C3H10CdCl2O2S (Pna2_1); r²SCAN+rVV10; atomic volume 11.6 Å3/atom; vs lab value: volume = 11.84 Å³/atom (150 K, diffraction)
CaCo5Si3 (Cmcm); DFT-r2SCAN; calcium electric field gradient (Vzz) 1.94 ×10²¹ V/m²; EFG asymmetry parameter η at the Ca site 0.46; magnitude of e²qQ/h at the Ca site 1.91 MHz; Ca NQR frequency ν_NQR (highest line) 0.400 MHz
YSc2Cu2Ga2 (R-3m); DFT-r2SCAN; PDOS(EF) of yttrium 4d orbitals per eV per atom of Y 0.24; PDOS(EF) of scandium 3d orbitals per eV per atom of Sc 0.60; PDOS(EF) of copper 3d orbitals per eV per atom of Cu 0.068; PDOS(EF) of gallium 4s orbitals per eV per atom of Ga 0.007; PDOS(EF) of gallium 4p orbitals per eV per atom of Ga 0.16
Cs3K2NpF9 (P-3m1); r²SCAN+U; potassium electric field gradient (Vzz) -0.49 ×10²¹ V/m²; EFG asymmetry parameter η at the K site 0.00; magnitude of e²qQ/h at the K site 0.710 MHz; K NQR frequency ν_NQR (highest line) 0.355 MHz
Y2RuSn2 (Ibam); DFT-r2SCAN; average Y Bader charge 1.54 e; average Ru Bader charge -1.33 e; average Sn Bader charge -0.87 e
ReAl6 (Cmcm); DFT-r2SCAN; C44 71.9 GPa; C55 66.4 GPa; C66 82.3 GPa
Nd2NCl3 (Pbcn); DFT-HSE06 (remark: 4f levels left out); theoretical minimum direct energy gap 4.52 eV
Sr5Si7 (P-62m); DFT-r2SCAN (remark: metallic, and in good metals electrons carry most of the heat); K/G 1.72; speed of longitudinal sound waves 5.24 km s⁻¹; shear sound velocity 3.00 km s⁻¹; average speed of sound 3.33 km s⁻¹; θ_Debye 337 K; κph,min 0.72 W/m-K
GaPO2S2 (C2); DFT-r2SCAN; effective mass of electrons at an angle of 13° to the normal of the (100) plane 0.54 m_0; conduction-band effective mass along b 0.71 m_0; effective electron mass at 13° to the c direction 1.1 m_0
CaYPt4 (F-43m); DFT-r2SCAN; atomic volume 18.6 Å3/atom
Sc3Pd5In (P6_3/mcm); DFT-r2SCAN; unscreened free-electron (Drude) plasma energy 3.67 eV; unscreened plasma energy (minimum over polarisation directions) 3.59 eV; first (lowest) plasmon energy 10.83 eV; localized surface plasmon resonance quality factor −ε1/ε2 at 633 nm 0.21; αs (opaque sample) 39 %; luminous transmittance of a 10 nm thick film 38 %
TiCoIrAl (F-43m); r²SCAN with spin–orbit coupling; MAE density 0.93 MJ/m³; E_MAE 0.31 meV per magnetic atom
Ba2In5Ga3 (P-4m2); DFT-r2SCAN; density of states at the Fermi energy 0.22 per eV per atom
ScAgAu2Zn2 (P-3m1); DFT-r2SCAN; reflectivity (450 nm) 50 %; reflectivity (550 nm) 59 %; reflectivity (633 nm) 64 %; reflectivity (650 nm) 66 %
Bi3Sb2 (Cm); r²SCAN+rVV10 (remark: metallic, and in good metals electrons carry most of the heat); K/G 1.79; speed of longitudinal sound waves 2.73 km s⁻¹; shear sound velocity 1.54 km s⁻¹; average speed of sound 1.72 km s⁻¹; θ_Debye 158 K; κph,min 0.31 W/m-K
Pt5Sn (C2/m); DFT-r2SCAN; average atomic basin volume of platinum from Bader analysis 16.5 Å3; average atomic basin volume of tin from Bader analysis 13.3 Å3